First-principles data

Experiment gives BaSe (Fm-3m) a smallest direct gap of 3.66 eV (NaCl type, single crystal, 2 K, direct gap at X point). We ran HSE06@PBE on rock-salt BaSe in Fm-3m and found that its calculated lowest direct band-gap energy E_dir is 2.940 eV.

We ran BLYP on Al1 B2 N2 P1 in P3m1 (under biaxial strain of -3% in the (0001) plane, other dimensions fixed) (remark: doubtful: the gap is so narrow that the bands may be crossed or inverted) and found that its calculated lowest direct band-gap energy E_dir is 1.675 eV.

When C3 Si2 Ti1 in I-4m2 (ε_biax = +1% in the (001) plane) is calculated with HSE06, the calculated lowest direct band-gap energy E_dir is 1.713 eV.

When K2SiF6 (Fm-3m) at ambient pressure is measured, the optical gap is 9.6 eV (powder, 7.3 K, exciton peak in synchrotron VUV luminescence excitation spectrum). When cubic potassium hexafluorosilicate (P = 12 GPa) is calculated with HSE06@PBE, the calculated lowest direct band-gap energy E_dir is 11.35 eV.

We ran PBE on Al3 P2 Sb1 in P3m1 and found that its calculated lowest direct band-gap energy E_dir is 0.748 eV.

Experimentally, BP (F-43m) has a smallest direct gap of 4.25 eV (film, photo- and electroreflectance). When c-boron phosphide is calculated with HSE06, the calculated lowest direct band-gap energy E_dir is 4.357 eV.

We ran r2SCAN+D4 on Cd1 Mg1 Te2 in P-4m2 and found that its calculated lowest direct band-gap energy E_dir is 2.036 eV.

When half-Heusler HfNiSn in F-43m (at 8 GPa) is calculated with GW (G₀W₀@PBE), the calculated lowest direct band-gap energy E_dir is 1.833 eV.

As measured, CdF2 (Fm-3m) has a smallest direct gap of 8.7 eV. We ran GW (G₀W₀@PBE) on cubic cadmium fluoride and found that its calculated lowest direct band-gap energy E_dir is 6.339 eV.

When Fe1 Sb1 V1 in F-43m (P = 6 GPa) is calculated with LDA (VWN), the calculated lowest direct band-gap energy E_dir is 1.002 eV.

In experiments on SrS (Fm-3m), the smallest direct gap is 4.83 eV (NaCl structure, 2 K, at X). We ran B3LYP on rock-salt strontium sulfide and found that its calculated lowest direct band-gap energy E_dir is 4.787 eV.

In experiments on AlSb (F-43m), the smallest direct gap is 2.3 eV (zincblende, 0 K, at zone centre). We ran revPBE+D3 on AlSb (aluminum antimonide) and found that its calculated lowest direct band-gap energy E_dir is 1.511 eV.

Experimentally, unstrained RbF (Fm-3m) has a band gap of 10.3 eV. We ran GW (G₀W₀@PBE) on RbF (rubidium fluoride) in Fm-3m (lattice fixed to that of CsF) and found that its calculated lowest direct band-gap energy E_dir is 8.351 eV.

When CuAu-ordered GaAlAs2 (-3.6% strain along [001], no Poisson relaxation) is calculated with GW (G₀W₀@PBE), the calculated lowest direct band-gap energy E_dir is 1.719 eV.

When LiF (Fm-3m) is measured, the band gap is 14.2 eV (single crystal, direct). We ran PBE0@PBE on LiF (lithium fluoride) and found that its calculated lowest direct band-gap energy E_dir is 12.29 eV.

In the lab, unstrained AlAs (F-43m) shows a smallest direct gap of 3.02 eV (298 K, at zone centre). When AlAs (aluminum arsenide) (under biaxial strain of +1.6% in the (111) plane, other dimensions fixed) is calculated with r²SCAN, the calculated lowest direct band-gap energy E_dir is 2.273 eV.

In experiments on InGaO3 (β-Ga2O3 type, C2/m) at ambient pressure, the band gap is 3.3 eV (approximate). We ran HSE06@PBE on hexagonal InGaO3 in P63/mmc (P = 3 GPa) and found that its calculated lowest direct band-gap energy E_dir is 3.516 eV.

Experiment gives Al2 Ga1 N3 (alloy, P63mc) a band gap of 4.87 eV (film, optical transmittance and reflectance). We ran PW91 on Al2 Ga1 N3 in P3m1 (ε_biax = -2% in the (0001) plane) and found that its calculated lowest direct band-gap energy E_dir is 3.142 eV.

As measured, unstrained MgSe (zinc blende, F-43m) has a band gap of 4.05 eV (300 K). We ran GW (G₀W₀@PBE) on B1 magnesium selenide (+1.8% shear, axes [110] and [001]) and found that its calculated lowest direct band-gap energy E_dir is 3.787 eV.

Measurements on SiC (3C, F-43m) find a smallest direct gap of 5.8 eV (X5v-X1c critical point transition, assigned with band calculation, reflectivity). When SiC (silicon carbide) in P-6m2 is calculated with HSE06@PBE, the calculated lowest direct band-gap energy E_dir is 3.846 eV.

As measured, ZnTe (F-43m) at ambient pressure has a band gap of 2.39 eV (2 K). We ran mBJ+SOC on ZnTe in F-43m (at 4 GPa) and found that its calculated lowest direct band-gap energy E_dir is 2.557 eV.

Measurements on La2O3 (C-form, Ia-3) find an optical gap of 5.6 eV (film, onset of strong absorption, UV absorption edge). When hexagonal lanthanum oxide in P-3m1 (-3.6% [0001] uniaxial strain) is calculated with WC, the calculated lowest direct band-gap energy E_dir is 3.893 eV.

Experiment gives unstrained LiCl (Fm-3m) a band gap of 9.4 eV. When rock-salt lithium chloride in Fm-3m (ε_biax = +2.4% in the (001) plane) is calculated with GW (G₀W₀@LDA), the calculated lowest direct band-gap energy E_dir is 8.972 eV.

In the lab, unstrained CdBr2 (R-3m) shows a band gap of 4.47 eV. When CdCl2-type cadmium bromide (+4.5% strain along [11-20], no Poisson relaxation) is calculated with HSE06@PBE, the calculated lowest direct band-gap energy E_dir is 3.776 eV.